When monoclinic Cs3Tl2GaO6 (#12) (+0.75% (010) biaxial strain) is calculated with MACE-MPA-0 (machine-learned potential), the atomic volume is 17.9 Å³/atom.
When tetragonal HoPo (#139) (+3% biaxial strain in (001), no Poisson relaxation) is calculated with DFT-HSE06 (remark: doubtful: the cells may be in different spin or electronic states, so their differences needn't come from the stated change), the largest atomic spin magnetic moment is 3.046 μ_B.
Experimentally, BaAlBO3F2 (P63/m) has a volume of 12.12 Å³/atom (diffraction). We ran DFT-r2SCAN on BaAlBO3F2 (P63/m) and found that its atomic volume is 12.1 Å³/atom.
When rhombohedral Ir3Zn4 (#166) is calculated with DFT-r2SCAN, the C33 is 269.5 GPa, the C44 is 31.54 GPa, the polycrystalline Poisson's ratio ν (Hill average) is 0.378, the longitudinal sound speed in the polycrystalline material is 4.267 km/s, the transverse acoustic velocity v_T in polycrystalline form is 1.888 km/s and the elastic-constant Debye temperature T_D is 258.4 K.
When cubic Co2GaGe (#225) (+0.75% [111] uniaxial strain) is calculated with WC, the DOS near E_F (about ±0.2 eV) is 0.403 states/eV per atom, the ⟨v_F⟩ is 4.655 10⁵ m/s, the spin polarisation near the Fermi level is 31.30 %, the largest atomic spin magnetic moment is 0.605 μ_B, the magnetocrystalline anisotropy K per atom (K > 0 for an easy axis) is -0.002 meV atom⁻¹ and the magnetocrystalline anisotropy energy density (positive for an easy axis) is -0.031 MJ/m³.
We ran DFT-r2SCAN on rhombohedral Sc4PtNi2Al (#166) (-1% (0001) biaxial strain) and found that its DOS near E_F (about ±0.2 eV) is 0.609 states/eV per atom, its E_strained − E_unstrained is 2.084 meV atom⁻¹ and its mean biaxial stress (tension positive) is -1.969 GPa.
We ran optB88-vdW on rhombohedral Mn2Co4AlSn (#166) and found that its net spin moment is 1.13 Bohr magnetons per atom.
We ran DFT-PBEsol on CaMn3SiGe3O12 (R-3) (remark: not the ground state; without LO-TO splitting) and found that its highest Γ-point phonon frequency is 725 cm⁻¹.
Experiment gives unstrained AgC2N3 (Pnma) a volume of 14.53 Å³/atom (diffraction). When orthorhombic AgC2N3 (#63) (+2% [001] uniaxial strain) is calculated with DFT-r2SCAN, the atomic volume is 14.4 Å³/atom.
When tetragonal La4SnSe3 (#139) (-2.25% [110] uniaxial strain) is calculated with DFT-HSE06, the DOS near E_F (about ±0.2 eV) is 0.330 states/eV per atom.
When ScRhSnAl4 (P4/mmm) is calculated with DFT-PBEsol, the DOS near E_F (about ±0.2 eV) is 0.340 states/eV per atom.
We ran SCAN+rVV10 on monoclinic C3H8ClNO4 (#14) (P = 4 GPa) and found that its electron band mass is 1.37 m0.
When rhombohedral CS14 (#166) (P = 1.5 GPa) is calculated with TASK, the harmonic average of the effective mass of holes over crystal directions is 1.891 m0.
When monoclinic ordered CdS0.5Se0.25Te0.25 (#5) is calculated with PET-MAD-S 1.6+D3(BJ) (machine-learned potential), the transverse acoustic velocity v_T in polycrystalline form is 1.642 km/s and the elastic-constant Debye temperature T_D is 181.7 K.
When Pt5Rh2Al7 (Cmmm) is calculated with PET-OMat-S (machine-learned potential) (remark: without LO-TO splitting), the highest Γ-point phonon frequency is 315 cm⁻¹.
We ran r²SCAN+rVV10 on trigonal Ti3SSe2Te3 (#156) (same cell size and shape as Hf3SSe2Te3) and found that its nearest-neighbor distance averaged over all atoms is 2.667 angstrom and its d_avg (Ti site to first-shell neighbours) is 2.656 angstrom.
When tetragonal Co4Ag3 (#139) is calculated with DFT-PBEsol, the atomic volume is 13.2 Å³/atom.
We ran DFT-PBEsol on tetragonal AgAl2AsSe2 (#119) and found that its B_0 is 65 GPa.
We ran DFT-PBEsol on rhombohedral RbRhS2 (#160) and found that its calculated minimum direct energy gap is 1.188 eV.
When hexagonal AuPb (#194) is calculated with DFT-r2SCAN, the atomic volume is 25.5 Å³/atom.
When tetragonal ordered Sr2Zn0.5Cd0.5Si2OS6 (#81) (+3% [100] uniaxial strain) is calculated with MACE-MPA-0 (machine-learned potential), the E_strained − E_unstrained is 3.586 meV atom⁻¹ and the uniaxial normal stress (compression negative) is 1.624 GPa.
When LaNiO2 (P4/mmm) (at 5 GPa) is calculated with DFT-r2SCAN, the net spin moment is 0.23 Bohr magnetons per atom.
We ran DFT-r2SCAN on MgHg2Te3 (P-3m1) and found that its formation enthalpy is -0.31 eV per atom.
We ran SevenNet-0 (machine-learned potential) on hexagonal Sc3Ti3FeBiSb (#174) and found that its atomic volume is 20.1 Å³/atom.
We ran DFT-PBEsol on Bi2InO4F (C2/m) (+1.6% biaxial strain in the (001) plane) and found that its threshold energy for strong absorption (10 per micrometer) is 3.248 eV, its power reflection coefficient at 589 nm is 21.45 %, its real refractive index (589 nm) is 2.725, its extinction coefficient at 589 nm is 0.003, its real refractive index (193 nm) is 2.091 and its extinction coefficient at 193 nm is 1.659.
When cubic CaMgCo4 (#216) (+1.5% [001] uniaxial strain) is calculated with DFT-PBEsol, the net spin moment is 0.92 Bohr magnetons per atom.
We ran DFT-PBEsol on rhombohedral Sc2AsTe (#166) (+2% [11-20] uniaxial strain) and found that its atomic volume is 22.3 Å³/atom.
When Au3In (Pmmn) is measured, the volume is 17.98 Å³/atom (diffraction). When Au3In (Pmmn) is calculated with DFT-PBEsol, the atomic volume is 17.9 Å³/atom.
When Mo3Pt5 (Pmm2) (+3.6% uniaxial strain along [100]) is calculated with AM05, the DOS near E_F (about ±0.2 eV) is 0.866 states/eV per atom.
When rhombohedral Ga2Al5P4As3 (#160) is calculated with DFT-PBEsol, the atomic volume is 21.4 Å³/atom.
When CuSbF6 (P-3m1) is calculated with SevenNet-0 (machine-learned potential), the atomic volume is 18.0 Å³/atom.
In the lab, MgGeO3 (C2/c) shows a volume of 10.88 Å³/atom (293 K, diffraction). We ran CAM-B3LYP on MgGeO3 (Pbca) and found that its atomic volume is 11.3 Å³/atom.